Simulation summary

Calculations on Ti3Co3Pt2Al2 (space group #12) with DFT (PBEsol) yield a V/N of 13.4 A^3/atom.
Calculations on W2Nb2VCr3C6 (space group Pm) with DFT (PBEsol) yield a V/N of 10.3 A^3/atom.
Calculations on PdPtSn2S8 (space group #2) with rev-vdW-DF2 yield a V/N of 20.7 A^3/atom.
Calculations on Zn5SSe3Te (space group #160) with Stillinger-Weber (force field) yield a V/N of 23.5 A^3/atom.
With hybrid DFT (HSE06), we obtain for KGaSe2 (space group #15) a V/N of 31.1 A^3/atom.
With DFT (PBEsol), we obtain for TaNbVGe2 (space group #26) a V/N of 15.5 A^3/atom.
With DFT (r2SCAN), we obtain for Ti4Pt2SiGe3 (space group #38) a V/N of 15.5 A^3/atom.
With SOGGA, we obtain for Mg4La2PdPt (space group #38) a V/N of 22.8 A^3/atom.
Calculations on Be3N2 (space group P63/mmc) with DFT (PBEsol) yield a V/N of 6.8 A^3/atom. Experiment gives Be3N2 (Ia-3) a volume of 6.75 Å³/atom (diffraction).
Calculations on SnPbGeBr6 (space group P312) with vdW-DF2 yield a V/N of 37.0 A^3/atom.
Calculations on Au4As4SeS3 (space group P1) with r2SCAN+D3(BJ) yield a V/N of 22.2 A^3/atom.
With hybrid DFT (HSE06), we obtain for TiRu2Ni (space group #123) a V/N of 12.9 A^3/atom.